Computed values

With the study of a defect (r²SCAN, along one configuration coordinate), we obtain for a Cr-for-Ge substitution (Cr_Ge) in α-germanium(IV) nitride a full width at half height of the defect luminescence band at room temperature of 0.58 eV and a defect Huang-Rhys factor S of 6.4.

With DFT (r2SCAN), we obtain for Li2MgSi (P-43m) a volume per atom of 16 A^3/atom.

With DFT (r2SCAN), we obtain for LaMg4Ir (#189) an electronic density of states at the Fermi level N(EF) of 0.727 per eV per atom.

With DFT (r2SCAN), we obtain for In3Se2S2 (R-3m) a total magnetic moment per atom of 0.0 μB per atom.

Calculations on Mg4GeS6 (Cc) with hybrid DFT (HSE06) yield a calculated smallest direct gap of 3.20 eV, a bandgap calculated with spin–orbit coupling (SOC) of 3.20 eV, a ρ of 2.46 g/cm3 and a ΔE vs. competing phases of 55 meV per atom.

Calculations on Pm15LuSe8O48 (#1) with DFT (r2SCAN) yield a formation enthalpy of -2.5 eV/atom.

In the lab, NdPt3 (Pm-3m) shows a volume of 16.72 Å³/atom (diffraction). With RPBE, we obtain for NdPt3 (Pm-3m) (compare: structure) (remark: 4f levels left out) a RPBE equilibrium volume of 18.97 A^3/atom and an E_form (GGA-RPBE) of -0.820 eV/atom.

Calculations on ZrCu6Si2 (P-3m1) with DFT (r2SCAN) yield a total magnetic moment per atom of 0.0 μB per atom.

Calculations on the Ti7MoN8(100) surface (#225) with PET-MAD yield a non-dissociative H2O adsorption energy for structures optimised and evaluated with a machine-learning interatomic potential of -0.60 eV.

Calculations on the SbAsSe3(010) surface (#14) with DFT (r2SCAN) (remark: on (010), next to As and Se) yield an Ea(H2(g) dissociative adsorption, r2SCAN) of 1.661 eV, a r2SCAN transition-state energy for H2 dissociation of 1.66 eV and a r2SCAN dissociative adsorption energy of H2 (adjacent fragments) of 0.88 eV.

With r²SCAN+rVV10, we obtain for NaCuTe (#129) a formation enthalpy of -0.6 eV/atom.

Calculations on HfMn3 (#156) with DFT (r2SCAN) yield a formation enthalpy of -0.1 eV/atom.

With DFT (r2SCAN), we obtain for O in an interstitial position (O_i) in HfNiGa (#189) a binding energy of an extra oxygen atom to the host lattice of 3.78 eV, a ΔV_rel(O_i) of 7.4 Å³ and a Δμ_tot of the cell upon incorporation of a single O atom of 0.00 Bohr magnetons.

With DFT (r2SCAN), we obtain for the Mn5Ge3(11-22) surface (#193) an E_surf of 1.2 J m-2.

Calculations on Nb2Mn (#139) with DFT (r2SCAN) yield a ρ of 8.55 g/cm3, a ΔE vs. competing phases of 82 meV per atom, a cohesive energy Ec of 5.30 eV/atom and an electronic density of states at the Fermi level N(EF) of 0.47 per eV per atom.

Calculations on Ga2BiTe (P4/mmm) (face: (0 0 1)) with DFT (PBEsol) yield a weighted surface energy γ̄ (Wulff shape) of 0.33 J m-2, a flatness of the equilibrium crystal habit of 1, an elongation of the Wulff polyhedron of 1.01 and a 5 nm particle formation energy of 0.019 eV/atom.